According to rev-vdW-DF2, Sb3Te2 [R-3m] has a theoretical energy gap of 0.00 eV. At the r²SCAN level, Al3Ga2SeI9 [P1] shows a theoretical energy gap of 3.68 eV. At the HSE level, ZnCd7Te8 [F-43m] shows a theoretical energy gap of 1.61 eV. At the r2SCANh level, vanadium(II) oxide (VO) [P6_3/mmc] shows a theoretical energy gap of 3.06 eV. According to HSE, BiGeTe3 [P-31m] has a theoretical energy gap of 0.75 eV. According to r²SCAN, AlBa3O4F [I4/mcm] has a theoretical energy gap of 4.48 eV. According to HSE, ZnMgO2 [P-4m2] has a theoretical energy gap of 3.70 eV. Experiment gives ZnMgO2 (alloy, P63mc) a band gap of 4.5 eV (film). According to HSE, hexagonal barium metatitanate has a theoretical energy gap of 3.36 eV. Experiment gives BaTiO3 (P4mm) a band gap of 3.05 eV (approximate value). According to HSE, Zn11Se10 [P-4m2] has a theoretical energy gap of 2.12 eV. According to HSE, Pb3Lu2O6 [R-3c] has a theoretical energy gap of 3.57 eV. According to GGA-PBEsol, cubic BaZrO3 [Pm-3m] has a theoretical energy gap of 3.17 eV. As measured, it has a band gap of 5.3 eV (cubic perovskite). At the HSE level, Sn3Ni2Ti3 [P3m1] shows a theoretical energy gap of 0.00 eV. At the HSEsol level, TlPaO3 [Pm-3m] shows a theoretical energy gap of 4.03 eV. At the rev-vdW-DF2 level, InSbSe [Pnma] shows a theoretical energy gap of 0.84 eV. According to HSE, Y3TaO7 [C2221] has a theoretical energy gap of 5.18 eV. According to r²SCAN, AuCs2Cl [Fm-3m] has a theoretical energy gap of 3.61 eV. According to G0W0 with spin-orbit coupling, Sr5Sb2O2 [Ima2] has a theoretical energy gap of 2.37 eV. According to HSE, PtPdTeS [P4_22_12] has a theoretical energy gap of 0.65 eV. At the HSE level, AlCuGe2P4 [I-4] shows a theoretical energy gap of 1.55 eV. According to r²SCAN, Th2Ca2C3 [I2_13] has a theoretical energy gap of 1.01 eV. At the HSE level, CdMg2Ag2Se4 [R-3m] shows a theoretical energy gap of 1.39 eV. At the HSE level, garnet-type La3Sc2Ga3O12 shows a theoretical energy gap of 5.02 eV. According to HSE, strontium metaborate (SrB2O4) [Pbcn] has a theoretical energy gap of 6.94 eV. According to DD-RSH-CAM with spin-orbit coupling, Sn3TiO8 [Immm] has a theoretical energy gap of 4.89 eV.